With HSE06, we obtain for As2 P1 Sr1 (C2/m) a calculated least direct gap of 0.14 eV and a calculated band gap with spin-orbit coupling of 0.14 eV.
Calculations on CaBi2Ta2O9 (Cmc21) with HSE06 yield a calculated least direct gap of 4.27 eV and a calculated band gap with spin-orbit coupling of 4.00 eV.
Measurements on CaO (NaCl type, Fm-3m) find a smallest direct gap of 6.88 eV (single crystal, 2 K, direct gap at X point). Calculations on calcium oxide (Pm-3m) with HSE06 yield a calculated least direct gap of 4.82 eV.
Calculations on Mg3 S1 Se2 (Cc) with HSE06 yield a calculated least direct gap of 3.81 eV and a calculated band gap with spin-orbit coupling of 3.71 eV.
Calculations on β-K2SO4-type cesium selenate (Pnma) with HSE06 yield a calculated least direct gap of 6.21 eV and a calculated band gap with spin-orbit coupling of 6.19 eV.
With HSE06, we obtain for K2HfO3 (Pnma) a calculated least direct gap of 5.20 eV.
With HSE06, we obtain for Ga4 O8 Si1 (C2/m) a calculated least direct gap of 4.62 eV.
In the lab, Sb2Te2Se (R-3m) shows a band gap of 0.34 eV (296 K, optical transmission). Calculations on tetradymite-type Sb2Te2Se with HSE06 yield a calculated least direct gap of 0.39 eV.
With r2SCAN+D4, we obtain for cubic GeTe (Fm-3m) a calculated least direct gap of 0.12 eV.
Calculations on CuGa3P2Te2 (P-4m2) with r²SCAN yield a calculated least direct gap of 0.56 eV.
In experiments on ZnS (F-43m), the band gap is 3.68 eV (zinc blende, direct, bulk). With HSE06, we obtain for zinc-blende ZnS (F-43m) a calculated least direct gap of 3.38 eV.
Calculations on In1 O6 Sb1 Zn2 (R3) with HSE06 yield a calculated least direct gap of 3.09 eV.
With HSE06, we obtain for SrIn2P2 (P63/mmc) a calculated least direct gap of 1.02 eV and a calculated band gap with spin-orbit coupling of 1.02 eV.
With HSE06, we obtain for stannite CuZn2GaS4 a calculated least direct gap of 2.63 eV and a calculated band gap with spin-orbit coupling of 2.63 eV.
Calculations on BeZnGe2As4 (I-4) with r²SCAN yield a calculated least direct gap of 1.18 eV.
With HSE06, we obtain for trigonal GST-147 a calculated least direct gap of 0.59 eV.